Computed values

In experiments on SnS2 (hexagonal, P-3m1), the density is 4.5 g/cm³. Within r2SCAN, SnS2 [I-42d, tetragonal] is found to have a ρ_calc of 3.518 g cm⁻³, a nearest-neighbor distance averaged over all atoms of 2.409 Å, a lattice parameter a of 5.894 Å, a lattice parameter c of 9.935 Å and a mean nearest-neighbour (NN) distance of tin for a coordination number of 4 of 2.409 Å.
Within PBEsol, CoCu2 [Cmcm, orthorhombic] is found to have a ρ_calc of 9.304 g cm⁻³, a nearest-neighbor distance averaged over all atoms of 2.424 Å, a lattice parameter a of 7.490 Å, a b of 4.358 Å, a lattice parameter c of 4.068 Å and a mean nearest-neighbour (NN) distance of cobalt for a coordination number of 12 of 2.497 Å.
Within r2SCAN, VMoB3 [Amm2] (1 + 1 superlattice) is found to have a ρ_calc of 6.768 g cm⁻³, a nearest-neighbor distance averaged over all atoms of 1.970 Å, a lattice parameter a of 3.029 Å, a b of 3.099 Å, a lattice parameter c of 18.75 Å and a mean nearest-neighbour (NN) distance of vanadium for a coordination number of 7 of 2.295 Å.
Within HSE06, MgMnW2O8 [P-1, triclinic] (2 + 2 superlattice) (remark: not the ground state) is found to have a ρ_calc of 7.063 g cm⁻³, a nearest-neighbor distance averaged over all atoms of 1.870 Å, a lattice parameter a of 4.758 Å, a b of 5.736 Å, a lattice parameter c of 9.907 Å and a mean nearest-neighbour (NN) distance of magnesium for a coordination number of 6 of 2.118 Å.
Within r2SCAN, SrRhNiBi2 [P4/nmm, tetragonal] is found to have a ρ_calc of 9.528 g cm⁻³, a nearest-neighbor distance averaged over all atoms of 2.810 Å, a lattice parameter a of 4.714 Å, a lattice parameter c of 10.46 Å and a mean nearest-neighbour (NN) distance of bismuth for a coordination number of 4 of 2.684 Å.
Within r2SCAN, Ba2Au2In [Immm] is found to have a ρ_calc of 8.424 g cm⁻³, a nearest-neighbor distance averaged over all atoms of 3.172 Å, a lattice parameter a of 4.727 Å, a b of 6.708 Å, a lattice parameter c of 9.741 Å and a mean nearest-neighbour (NN) distance of gold for a coordination number of 10 of 3.329 Å.
Ca6SiGeO2 [P4/mmm] (1 + 1 superlattice) was studied in HSE06, where its ρ_calc equals 2.966 g cm⁻³, its nearest-neighbor distance averaged over all atoms equals 2.549 Å, its lattice parameter a equals 4.710 Å, its lattice parameter c equals 9.419 Å, its mean nearest-neighbour (NN) distance of germanium for a coordination number of 12 equals 3.333 Å and its mean nearest-neighbour (NN) distance of silicon for a coordination number of 12 equals 3.327 Å.
Within r2SCAN, YNiCuCd [R3m] is found to have a ρ_calc of 7.388 g cm⁻³, a nearest-neighbor distance averaged over all atoms of 2.652 Å, a lattice parameter a of 4.447 Å, a lattice parameter c of 12.74 Å and a mean nearest-neighbour (NN) distance of cadmium for a coordination number of 6 of 2.640 Å.
PbMgSeTe [P63mc] was studied in HSE06, where its ρ_calc equals 5.629 g cm⁻³, its nearest-neighbor distance averaged over all atoms equals 2.771 Å, its lattice parameter a equals 4.275 Å, its lattice parameter c equals 16.33 Å and its mean nearest-neighbour (NN) distance of lead for a coordination number of 3 equals 3.012 Å.
Within PBEsol, Y2Co3RuSi2Ge2 [Pmm2] (1 + 1 superlattice) is found to have a ρ_calc of 7.134 g cm⁻³, a nearest-neighbor distance averaged over all atoms of 2.447 Å, a lattice parameter a of 3.941 Å, a b of 3.957 Å, a lattice parameter c of 9.810 Å and a mean nearest-neighbour (NN) distance of germanium for a coordination number of 5 of 2.379 Å.
Ni2MnFe [Pmma, orthorhombic] (2 + 2 superlattice) was studied in PBEsol (remark: not the ground state), where its ρ_calc equals 8.937 g cm⁻³, its nearest-neighbor distance averaged over all atoms equals 2.428 Å, its lattice parameter a equals 3.457 Å, its b equals 3.556 Å, its lattice parameter c equals 6.897 Å and its mean nearest-neighbour (NN) distance of iron for a coordination number of 12 equals 2.474 Å.
Rh2BiSbS2 [P2_1, monoclinic] (4 + 4 superlattice) was studied in HSE06, where its ρ_calc equals 8.888 g cm⁻³, its nearest-neighbor distance averaged over all atoms equals 2.467 Å, its lattice parameter a equals 6.076 Å, its b equals 6.077 Å, its lattice parameter c equals 12.16 Å and its β angle of the conventional unit cell equals 90.00 deg.
Within r2SCAN, InSnCu2 [P-6m2, hexagonal] (1 + 1 superlattice) is found to have a ρ_calc of 8.115 g cm⁻³, a nearest-neighbor distance averaged over all atoms of 2.599 Å, a lattice parameter a of 4.106 Å, a lattice parameter c of 5.055 Å, a mean nearest-neighbour (NN) distance of tin for a coordination number of 6 of 2.682 Å and a mean nearest-neighbour (NN) distance of indium for a coordination number of 6 of 2.690 Å.
In2BrCl [P4/mmm, tetragonal] (1 + 1 superlattice) was studied in PBEsol, where its ρ_calc equals 4.376 g cm⁻³, its nearest-neighbor distance averaged over all atoms equals 3.195 Å, its lattice parameter a equals 4.519 Å, its lattice parameter c equals 6.411 Å, its mean nearest-neighbour (NN) distance of bromine for a coordination number of 6 equals 3.199 Å and its mean nearest-neighbour (NN) distance of chlorine for a coordination number of 6 equals 3.199 Å.
YLuTa2S8 [P2/m, monoclinic] (2 + 2 superlattice) was studied in HSE06+D3, where its ρ_calc equals 5.270 g cm⁻³, its nearest-neighbor distance averaged over all atoms equals 2.475 Å, its lattice parameter a equals 6.470 Å, its b equals 3.623 Å, its lattice parameter c equals 23.72 Å and its β angle of the conventional unit cell equals 90.81 deg.
AuIn [P6_3/mmc, hexagonal] was studied in r2SCAN, where its ρ_calc equals 11.59 g cm⁻³, its nearest-neighbor distance averaged over all atoms equals 2.828 Å, its lattice parameter a equals 4.284 Å, its lattice parameter c equals 5.621 Å and its mean nearest-neighbour (NN) distance of indium for a coordination number of 6 equals 2.845 Å.
Experiment gives BaO2 (I4/mmm) a density of 5.43 g/cm³ (tetragonal) and a = 5.351 Å (tetragonal). CaC2-type BaO2 was studied in HSE06, where its ρ_calc equals 5.667 g cm⁻³, its lattice parameter a equals 7.843 Å, its b equals 3.804 Å, its β angle of the conventional unit cell equals 119.0 deg and its mean nearest-neighbour (NN) distance of barium for a coordination number of 8 equals 2.765 Å.
Within r2SCAN, YSeS [Pmmm, orthorhombic] (1 + 1 superlattice) is found to have a ρ_calc of 4.565 g cm⁻³, a nearest-neighbor distance averaged over all atoms of 2.569 Å, a lattice parameter a of 4.012 Å, a b of 5.557 Å, a lattice parameter c of 13.05 Å and a mean nearest-neighbor distance dNN(Se) of 2.580 Å.
Within r2SCAN, Ti2TaNbBi2 [P4mm, tetragonal] (1 + 1 superlattice) is found to have a ρ_calc of 11.06 g cm⁻³, a nearest-neighbor distance averaged over all atoms of 2.898 Å, a lattice parameter a of 3.609 Å, a lattice parameter c of 9.080 Å, a mean nearest-neighbour (NN) distance of niobium for a coordination number of 10 of 2.998 Å and a mean nearest-neighbour (NN) distance of tantalum for a coordination number of 10 of 2.994 Å.
Experimentally, RbCuC2 (P4/mmm) has a = 4.431, c = 4.934 Å (10 K, time-of-flight neutron powder diffraction). β-RbCuC2 was studied in r2SCAN, where its ρ_calc equals 2.883 g cm⁻³, its nearest-neighbor distance averaged over all atoms equals 1.893 Å, its lattice parameter a equals 4.503 Å, its lattice parameter c equals 4.914 Å and its mean nearest-neighbour (NN) distance of copper for a coordination number of 2 equals 1.833 Å.
Within r2SCAN, KNaCd2Bi2 [P-3m1, trigonal] is found to have a ρ_calc of 6.189 g cm⁻³, a nearest-neighbor distance averaged over all atoms of 3.121 Å, a lattice parameter a of 4.962 Å, a lattice parameter c of 8.869 Å and a mean nearest-neighbour (NN) distance of bismuth for a coordination number of 3 of 2.967 Å.
K2InCuCl6 [Fm-3m] was studied in r2SCAN, where its ρ_calc equals 3.088 g cm⁻³, its nearest-neighbor distance averaged over all atoms equals 2.698 Å, its lattice parameter a equals 10.03 Å and its mean nearest-neighbour (NN) distance of potassium for a coordination number of 12 equals 3.547 Å.
Measurements on HfS2 (hexagonal, P-3m1) find a density of 6.03 g/cm³ (theoretical density). Within r²SCAN+D3(BJ), HfS2 [P6_3/mmc, hexagonal] is found to have a ρ_calc of 6.077 g cm⁻³, a nearest-neighbor distance averaged over all atoms of 2.554 Å, a lattice parameter a of 3.514 Å and a mean nearest-neighbour (NN) distance of hafnium for a coordination number of 6 of 2.554 Å.
Within HSE06, TlAgS [P4/nmm, tetragonal] is found to have a ρ_calc of 7.725 g cm⁻³, a nearest-neighbor distance averaged over all atoms of 2.849 Å, a lattice parameter a of 4.208 Å, a lattice parameter c of 8.360 Å and a mean nearest-neighbour (NN) distance of sulfur for a coordination number of 4 of 2.685 Å.
Within r2SCAN, HfZrNi2Cu2Al2 [P-3m1, trigonal] (2 + 2 superlattice) is found to have a ρ_calc of 8.001 g cm⁻³, a nearest-neighbor distance averaged over all atoms of 2.507 Å, a lattice parameter a of 4.128 Å, a lattice parameter c of 15.98 Å, a mean nearest-neighbour (NN) distance of zirconium for a coordination number of 14 of 2.891 Å and a mean nearest-neighbour (NN) distance of hafnium for a coordination number of 14 of 2.875 Å.
YLu [P-6m2, hexagonal] (1 + 1 superlattice) was studied in r2SCAN, where its ρ_calc equals 6.985 g cm⁻³, its nearest-neighbor distance averaged over all atoms equals 3.483 Å, its lattice parameter a equals 3.600 Å, its lattice parameter c equals 5.590 Å, its mean nearest-neighbour (NN) distance of lutetium for a coordination number of 12 equals 3.541 Å and its mean nearest-neighbour (NN) distance of yttrium for a coordination number of 12 equals 3.541 Å.
Within r2SCAN, Ti8VMo [P4/m, tetragonal] (1 + 1 superlattice) is found to have a ρ_calc of 5.275 g cm⁻³, a nearest-neighbor distance averaged over all atoms of 2.656 Å, a lattice parameter a of 7.207 Å, a lattice parameter c of 3.211 Å, a mean nearest-neighbour (NN) distance of molybdenum for a coordination number of 8 of 2.670 Å and a mean nearest-neighbour (NN) distance of vanadium for a coordination number of 8 of 2.642 Å.
CsRb3Pt2Bi2Sb2 [Cm, monoclinic] (2 + 2 superlattice) was studied in HSE06, where its ρ_calc equals 6.210 g cm⁻³, its nearest-neighbor distance averaged over all atoms equals 3.048 Å, its lattice parameter a equals 14.60 Å, its b equals 7.593 Å, its lattice parameter c equals 13.90 Å and its β angle of the conventional unit cell equals 90.01 deg.
Within PBEsol, Fe2CoPdNi4 [Pmma, orthorhombic] (2 + 2 superlattice) is found to have a ρ_calc of 9.487 g cm⁻³, a nearest-neighbor distance averaged over all atoms of 2.449 Å, a lattice parameter a of 5.015 Å, a b of 3.564 Å, a lattice parameter c of 10.02 Å and a mean nearest-neighbour (NN) distance of palladium for a coordination number of 12 of 2.542 Å.
Within r2SCAN, Cu2AlB2 [Cmmm, orthorhombic] is found to have a ρ_calc of 5.555 g cm⁻³, a nearest-neighbor distance averaged over all atoms of 2.017 Å, a lattice parameter a of 3.065 Å, a b of 10.13 Å, a lattice parameter c of 3.382 Å and a mean nearest-neighbour (NN) distance of copper for a coordination number of 6 of 2.402 Å.
W2RhAg [P4/mmm, tetragonal] was studied in r2SCAN, where its ρ_calc equals 15.61 g cm⁻³, its nearest-neighbor distance averaged over all atoms equals 2.721 Å, its lattice parameter a equals 3.849 Å, its lattice parameter c equals 4.153 Å and its mean nearest-neighbour (NN) distance of rhodium for a coordination number of 12 equals 2.795 Å.
Within r2SCAN, Pt2Mg3Ag3 [R-3m, rhombohedral] (2 + 2 superlattice) is found to have a ρ_calc of 9.699 g cm⁻³, a nearest-neighbor distance averaged over all atoms of 2.737 Å, a lattice parameter a of 5.783 Å, a lattice parameter c of 27.90 Å, a mean nearest-neighbour (NN) distance of silver for a coordination number of 12 of 2.892 Å and a mean nearest-neighbour (NN) distance of magnesium for a coordination number of 12 of 2.867 Å.